Calculated properties

Formula	Symmetry	Case	Method	Remark	Calculated electronic band gap [eV]	observed
Mg3Zn2O5	C2/m	-1.5% biaxial strain in the (010) plane	DSH	-	6.3	-
Pt2ZrS3Se3	P3m1	P = 2 GPa	optB86b-vdW	-	0.0	-
Co4AgRuAl4	P2/m	-	PBEsol+DMFT	-	0.0	-
stannite Cu2CdSnTe4	-	ε_[001] = +1.6%, uniaxial	r2SCAN	doubtful: the gap is so narrow that the bands may be crossed or inverted	0.1	-
Ta2WV	P4/mmm	-	optB88-vdW	-	0.0	-
Ca2Al2Se5	P-3m1	(0001) biaxial strain, ε = +1.5%	rVV10	-	0.4	-
GeBi4Te7	P-3m1	-3% biaxial strain in the (0001) plane	HSE06	-	0.9	unstrained GeBi4Te7 (P-3m1): band gap = 0.22 eV (0 K, intrinsic conductivity against temperature)
Ti2TaPd3Ge3	Amm2	-	HSE03	-	0.0	-
MgCd2S3	Immm	under +4.5% shear between [010] and [001]	revTPSS	-	0.9	-
ScZnCoGa	F-43m	-	HSE06	-	0.0	-
Hf2Ti2In	Immm	-	PBEsol	-	0.0	-
Cr3MnAl2	P4mm	-	rSCAN	-	0.0	-
SrMg2H6	P4/mmm	at 12 GPa	N12	-	2.6	-
MgNi2In	P4/mmm	-	SOGGA	-	0.0	-
CuHg2InSe4	I-4	+1% biaxial (001) strain at constant perpendicular cell length	r2SCAN	-	0.0	-
Li2TlGaS4	I-4	constrained to the Li2TlGaSe4 lattice	optB88-vdW	-	1.5	-
VRh	Pm-3m	constrained to the VCo lattice	HSE06	-	0.0	-
Ti3InB	Pm-3m	-	HSE12	-	0.0	-
ZnN2F2	C2/m	-	PBE0	-	8.1	-
MgSnSe2	P3m1	-	HSE06	-	1.8	-
MgInGa4Se8	F-43m	-	MS-PBEl	-	0.0	-
CsAgMgTe2	I-4m2	-	HSE06	-	2.5	-
Ga4AlBN6	R3	-1% uniaxial strain along [0001]	PBEsol	-	2.8	-
V2Fe	P-3m1	constrained to the V2Ru lattice	r2SCAN	-	0.0	-